Simulation summary

HSE06 gives Cs7Cu7O12(O2)2 (C2/m) (temperature: 300) a largest principal value of the lattice thermal conductivity tensor at 300 K (HSE06, phonon BTE) of 0.70 W/(m K), a κ_L,avg (300 K, isotopically pure, BTE, HSE06) of 0.59 W/(m K), a four-phonon scattering fraction for heat-carrying phonons at 300 K (BTE, HSE06) of 24.2 %, a HSE06 BTE mean free path Λ_50 at 50% thermal conductivity accumulation at 300 K of 10.1 nm, a lattice thermal conductivity κ_a at 300 K (Boltzmann transport, HSE06 hybrid functional) of 0.63 W/(m K) and a lattice contribution to the thermal conductivity along b at 300 K (Boltzmann transport, HSE06 hybrid functional) of 0.56 W/(m K).
HSE06 gives HgZn2Be7Te10 (P-4m2) (temperature: 300) a largest principal value of the lattice thermal conductivity tensor at 300 K (HSE06, phonon BTE) of 10.65 W/(m K), a κ_L,avg (300 K, isotopically pure, BTE, HSE06) of 9.09 W/(m K), a four-phonon scattering fraction for heat-carrying phonons at 300 K (BTE, HSE06) of 10.6 %, a HSE06 BTE mean free path Λ_50 at 50% thermal conductivity accumulation at 300 K of 47.7 nm, a lattice thermal conductivity κ_a at 300 K (Boltzmann transport, HSE06 hybrid functional) of 10.65 W/(m K) and a lattice contribution to the thermal conductivity along b at 300 K (Boltzmann transport, HSE06 hybrid functional) of 10.65 W/(m K).
HSE06 predicts that CuInSeS (Pmm2) (temperature: 300) has a largest principal value of the lattice thermal conductivity tensor at 300 K (HSE06, phonon BTE) of 8.95 W/(m K), a κ_L,avg (300 K, isotopically pure, BTE, HSE06) of 8.08 W/(m K), a relative weight of four-phonon processes in the scattering of heat-conducting phonons at 300 K with the HSE06 hybrid functional of 22 %, a HSE06 BTE mean free path Λ_50 at 50% thermal conductivity accumulation at 300 K of 304.9 nm, a lattice thermal conductivity κ_a at 300 K (Boltzmann transport, HSE06 hybrid functional) of 8.45 W/(m K) and a lattice contribution to the thermal conductivity along b at 300 K (Boltzmann transport, HSE06 hybrid functional) of 8.95 W/(m K).
HSE06 predicts that MgP4 (P21/c) has a largest principal value of the lattice thermal conductivity tensor at 300 K (HSE06, phonon BTE) of 9.36 W/(m K).
HSE06 gives Cs2SrGeO4 (P21/c) (temperature: 300) a largest principal value of the lattice thermal conductivity tensor at 300 K (HSE06, phonon BTE) of 0.68 W/(m K), a κ_L,avg (300 K, isotopically pure, BTE, HSE06) of 0.64 W/(m K), a four-phonon scattering fraction for heat-carrying phonons at 300 K (BTE, HSE06) of 17.0 %, a HSE06 BTE mean free path Λ_50 at 50% thermal conductivity accumulation at 300 K of 7.0 nm, a lattice thermal conductivity κ_a at 300 K (Boltzmann transport, HSE06 hybrid functional) of 0.59 W/(m K) and a lattice contribution to the thermal conductivity along b at 300 K (Boltzmann transport, HSE06 hybrid functional) of 0.64 W/(m K).
HSE06 gives LuHfTaO3 (P-6) (temperature: 300) a largest principal value of the lattice thermal conductivity tensor at 300 K (HSE06, phonon BTE) of 23.57 W/(m K), a κ_L,avg (300 K, isotopically pure, BTE, HSE06) of 18.74 W/(m K), a four-phonon scattering fraction for heat-carrying phonons at 300 K (BTE, HSE06) of 3.4 %, a HSE06 BTE mean free path Λ_50 at 50% thermal conductivity accumulation at 300 K of 46.1 nm, a lattice thermal conductivity κ_a at 300 K (Boltzmann transport, HSE06 hybrid functional) of 16.13 W/(m K) and a lattice contribution to the thermal conductivity along b at 300 K (Boltzmann transport, HSE06 hybrid functional) of 16.13 W/(m K).
HSE06 predicts that MgTa2O4 (Pnnm) (temperature: 300, grain: 20) has a largest principal value of the lattice thermal conductivity tensor at 300 K (HSE06, phonon BTE) of 54.94 W/(m K), a κ_L,avg (300 K, isotopically pure, BTE, HSE06) of 36.43 W/(m K), a four-phonon scattering fraction for heat-carrying phonons at 300 K (BTE, HSE06) of 2.7 %, a HSE06 BTE mean free path Λ_50 at 50% thermal conductivity accumulation at 300 K of 69.3 nm, a lattice thermal conductivity κ_a at 300 K (Boltzmann transport, HSE06 hybrid functional) of 44.07 W/(m K) and a lattice contribution to the thermal conductivity along b at 300 K (Boltzmann transport, HSE06 hybrid functional) of 9.47 W/(m K).
HSE06 predicts that ZrSnO4 (Cmmm) (temperature: 300) has a largest principal value of the lattice thermal conductivity tensor at 300 K (HSE06, phonon BTE) of 40.74 W/(m K), a κ_L,avg (300 K, isotopically pure, BTE, HSE06) of 31.05 W/(m K), a four-phonon scattering fraction for heat-carrying phonons at 300 K (BTE, HSE06) of 3.5 %, a HSE06 BTE mean free path Λ_50 at 50% thermal conductivity accumulation at 300 K of 63.4 nm, a lattice thermal conductivity κ_a at 300 K (Boltzmann transport, HSE06 hybrid functional) of 25.52 W/(m K) and a lattice contribution to the thermal conductivity along b at 300 K (Boltzmann transport, HSE06 hybrid functional) of 24.22 W/(m K).
HSE06 predicts that PbCu2O2 (C2/c) (temperature: 300) has a largest principal value of the lattice thermal conductivity tensor at 300 K (HSE06, phonon BTE) of 4.42 W/(m K), a κ_L,avg (300 K, isotopically pure, BTE, HSE06) of 3.50 W/(m K), a four-phonon scattering fraction for heat-carrying phonons at 300 K (BTE, HSE06) of 13.2 %, a HSE06 BTE mean free path Λ_50 at 50% thermal conductivity accumulation at 300 K of 27.4 nm, a lattice thermal conductivity κ_a at 300 K (Boltzmann transport, HSE06 hybrid functional) of 3.05 W/(m K) and a lattice contribution to the thermal conductivity along b at 300 K (Boltzmann transport, HSE06 hybrid functional) of 3.20 W/(m K).
HSE06 gives BeAl10O16 (R3m) (temperature: 300, grain: 20) a largest principal value of the lattice thermal conductivity tensor at 300 K (HSE06, phonon BTE) of 12.92 W/(m K), a κ_L,avg (300 K, isotopically pure, BTE, HSE06) of 11.94 W/(m K), a four-phonon scattering fraction for heat-carrying phonons at 300 K (BTE, HSE06) of 9.1 %, a HSE06 BTE mean free path Λ_50 at 50% thermal conductivity accumulation at 300 K of 32.9 nm, a lattice thermal conductivity κ_a at 300 K (Boltzmann transport, HSE06 hybrid functional) of 12.92 W/(m K) and a lattice contribution to the thermal conductivity along b at 300 K (Boltzmann transport, HSE06 hybrid functional) of 12.92 W/(m K).
HSE06 predicts that CsTaO3 (R-3) (temperature: 300) has a largest principal value of the lattice thermal conductivity tensor at 300 K (HSE06, phonon BTE) of 2.54 W/(m K), a κ_L,avg (300 K, isotopically pure, BTE, HSE06) of 1.90 W/(m K), a four-phonon scattering fraction for heat-carrying phonons at 300 K (BTE, HSE06) of 11.4 %, a HSE06 BTE mean free path Λ_50 at 50% thermal conductivity accumulation at 300 K of 9.5 nm, a lattice thermal conductivity κ_a at 300 K (Boltzmann transport, HSE06 hybrid functional) of 2.54 W/(m K) and a lattice contribution to the thermal conductivity along b at 300 K (Boltzmann transport, HSE06 hybrid functional) of 2.54 W/(m K).
HSE06 predicts that NiPd2O3 (Cccm) (temperature: 300) (remark: without scattering by spins) has a largest principal value of the lattice thermal conductivity tensor at 300 K (HSE06, phonon BTE) of 45.88 W/(m K), a κ_L,avg (300 K, isotopically pure, BTE, HSE06) of 45.71 W/(m K), a lattice thermal conductivity κ_a at 300 K (Boltzmann transport, HSE06 hybrid functional) of 45.88 W/(m K), a lattice contribution to the thermal conductivity along b at 300 K (Boltzmann transport, HSE06 hybrid functional) of 36.12 W/(m K) and a c-axis lattice thermal conductivity at 300 K from the Boltzmann transport equation with HSE06 of 45.40 W/(m K).
HSE06 gives GdAlO3 perovskite (Pnma) (temperature: 300) (remark: without scattering by spins) a largest principal value of the lattice thermal conductivity tensor at 300 K (HSE06, phonon BTE) of 10.90 W/(m K), a κ_L,avg (300 K, isotopically pure, BTE, HSE06) of 10.20 W/(m K), a lattice thermal conductivity κ_a at 300 K (Boltzmann transport, HSE06 hybrid functional) of 10.90 W/(m K), a lattice contribution to the thermal conductivity along b at 300 K (Boltzmann transport, HSE06 hybrid functional) of 8.76 W/(m K) and a c-axis lattice thermal conductivity at 300 K from the Boltzmann transport equation with HSE06 of 10.64 W/(m K).
HSE06 predicts that SrMoO4 (P21/c) (temperature: 300) has a largest principal value of the lattice thermal conductivity tensor at 300 K (HSE06, phonon BTE) of 1.05 W/(m K), a κ_L,avg (300 K, isotopically pure, BTE, HSE06) of 0.89 W/(m K), a four-phonon scattering fraction for heat-carrying phonons at 300 K (BTE, HSE06) of 16.7 %, a HSE06 BTE mean free path Λ_50 at 50% thermal conductivity accumulation at 300 K of 3.9 nm, a lattice thermal conductivity κ_a at 300 K (Boltzmann transport, HSE06 hybrid functional) of 0.68 W/(m K) and a lattice contribution to the thermal conductivity along b at 300 K (Boltzmann transport, HSE06 hybrid functional) of 0.93 W/(m K). Experiment gives SrMoO4 (I41/a) a thermal conductivity of 4.2 W/(m K) (in the basal plane, 300 K).
HSE06 predicts that PtSiS (Pbca) has a largest principal value of the lattice thermal conductivity tensor at 300 K (HSE06, phonon BTE) of 44.19 W/(m K).
HSE06 gives Sn2Ge3PI (Fdd2) (temperature: 300) (remark: k-mesh untested) a largest principal value of the lattice thermal conductivity tensor at 300 K (HSE06, phonon BTE) of 1.42 W/(m K), a κ_L,avg (300 K, isotopically pure, BTE, HSE06) of 1.15 W/(m K), a lattice thermal conductivity κ_a at 300 K (Boltzmann transport, HSE06 hybrid functional) of 1.42 W/(m K), a lattice contribution to the thermal conductivity along b at 300 K (Boltzmann transport, HSE06 hybrid functional) of 1.19 W/(m K) and a c-axis lattice thermal conductivity at 300 K from the Boltzmann transport equation with HSE06 of 0.78 W/(m K).
HSE06 gives Cs3CuSn4 (Pmmn) (temperature: 300) a largest principal value of the lattice thermal conductivity tensor at 300 K (HSE06, phonon BTE) of 0.62 W/(m K), a κ_L,avg (300 K, isotopically pure, BTE, HSE06) of 0.37 W/(m K), a four-phonon scattering fraction for heat-carrying phonons at 300 K (BTE, HSE06) of 17.6 %, a HSE06 BTE mean free path Λ_50 at 50% thermal conductivity accumulation at 300 K of 8.0 nm, a lattice thermal conductivity κ_a at 300 K (Boltzmann transport, HSE06 hybrid functional) of 0.26 W/(m K) and a lattice contribution to the thermal conductivity along b at 300 K (Boltzmann transport, HSE06 hybrid functional) of 0.22 W/(m K).
HSE06 predicts that PtSbAs (Pca21) (temperature: 300) (remark: k-mesh untested) has a largest principal value of the lattice thermal conductivity tensor at 300 K (HSE06, phonon BTE) of 23.11 W/(m K), a κ_L,avg (300 K, isotopically pure, BTE, HSE06) of 22.84 W/(m K), a lattice thermal conductivity κ_a at 300 K (Boltzmann transport, HSE06 hybrid functional) of 22.64 W/(m K), a lattice contribution to the thermal conductivity along b at 300 K (Boltzmann transport, HSE06 hybrid functional) of 22.10 W/(m K) and a c-axis lattice thermal conductivity at 300 K from the Boltzmann transport equation with HSE06 of 23.11 W/(m K).
HSE06 predicts that Ag2BeSiO4 (Pc) (temperature: 300) has a largest principal value of the lattice thermal conductivity tensor at 300 K (HSE06, phonon BTE) of 2.71 W/(m K), a κ_L,avg (300 K, isotopically pure, BTE, HSE06) of 2.62 W/(m K), a four-phonon scattering fraction for heat-carrying phonons at 300 K (BTE, HSE06) of 20.9 %, a HSE06 BTE mean free path Λ_50 at 50% thermal conductivity accumulation at 300 K of 23.5 nm, a lattice thermal conductivity κ_a at 300 K (Boltzmann transport, HSE06 hybrid functional) of 2.69 W/(m K) and a lattice contribution to the thermal conductivity along b at 300 K (Boltzmann transport, HSE06 hybrid functional) of 2.71 W/(m K).
HSE06 gives Be3Se2S (Cmc21) (temperature: 300) a largest principal value of the lattice thermal conductivity tensor at 300 K (HSE06, phonon BTE) of 50.61 W/(m K), a κ_L,avg (300 K, isotopically pure, BTE, HSE06) of 62.70 W/(m K), a four-phonon scattering fraction for heat-carrying phonons at 300 K (BTE, HSE06) of 3.8 %, a HSE06 BTE mean free path Λ_50 at 50% thermal conductivity accumulation at 300 K of 277.6 nm, a lattice thermal conductivity κ_a at 300 K (Boltzmann transport, HSE06 hybrid functional) of 46.34 W/(m K) and a lattice contribution to the thermal conductivity along b at 300 K (Boltzmann transport, HSE06 hybrid functional) of 48.42 W/(m K).
HSE06 gives LiAg3Si2O6 (Pca21) (temperature: 300) a largest principal value of the lattice thermal conductivity tensor at 300 K (HSE06, phonon BTE) of 1.43 W/(m K), a κ_L,avg (300 K, isotopically pure, BTE, HSE06) of 1.13 W/(m K), a four-phonon scattering fraction for heat-carrying phonons at 300 K (BTE, HSE06) of 15.6 %, a HSE06 BTE mean free path Λ_50 at 50% thermal conductivity accumulation at 300 K of 2.2 nm, a lattice thermal conductivity κ_a at 300 K (Boltzmann transport, HSE06 hybrid functional) of 1.01 W/(m K) and a lattice contribution to the thermal conductivity along b at 300 K (Boltzmann transport, HSE06 hybrid functional) of 1.43 W/(m K).
HSE06 predicts that TlCuCd2Sb2Se6 (I-42m) (temperature: 300) has a largest principal value of the lattice thermal conductivity tensor at 300 K (HSE06, phonon BTE) of 0.28 W/(m K), a κ_L,avg (300 K, isotopically pure, BTE, HSE06) of 0.25 W/(m K), a four-phonon scattering fraction for heat-carrying phonons at 300 K (BTE, HSE06) of 28.7 %, a HSE06 BTE mean free path Λ_50 at 50% thermal conductivity accumulation at 300 K of 1.4 nm, a lattice thermal conductivity κ_a at 300 K (Boltzmann transport, HSE06 hybrid functional) of 0.23 W/(m K) and a lattice contribution to the thermal conductivity along b at 300 K (Boltzmann transport, HSE06 hybrid functional) of 0.23 W/(m K).
HSE06 predicts that B2O3-II (temperature: 300) has a largest principal value of the lattice thermal conductivity tensor at 300 K (HSE06, phonon BTE) of 127.32 W/(m K), a κ_L,avg (300 K, isotopically pure, BTE, HSE06) of 123.52 W/(m K), a four-phonon scattering fraction for heat-carrying phonons at 300 K (BTE, HSE06) of 2.4 %, a HSE06 BTE mean free path Λ_50 at 50% thermal conductivity accumulation at 300 K of 181.6 nm, a lattice thermal conductivity κ_a at 300 K (Boltzmann transport, HSE06 hybrid functional) of 127.32 W/(m K) and a lattice contribution to the thermal conductivity along b at 300 K (Boltzmann transport, HSE06 hybrid functional) of 108.46 W/(m K). Experimentally, B2O3 (amorphous) has a thermal conductivity of 0.58 W/(m K) (300 K).
HSE06 gives LaOS (Cmce) (temperature: 300) a largest principal value of the lattice thermal conductivity tensor at 300 K (HSE06, phonon BTE) of 6.85 W/(m K), a κ_L,avg (300 K, isotopically pure, BTE, HSE06) of 5.80 W/(m K), a four-phonon scattering fraction for heat-carrying phonons at 300 K (BTE, HSE06) of 4.9 %, a HSE06 BTE mean free path Λ_50 at 50% thermal conductivity accumulation at 300 K of 27.7 nm, a lattice thermal conductivity κ_a at 300 K (Boltzmann transport, HSE06 hybrid functional) of 3.73 W/(m K) and a lattice contribution to the thermal conductivity along b at 300 K (Boltzmann transport, HSE06 hybrid functional) of 6.85 W/(m K).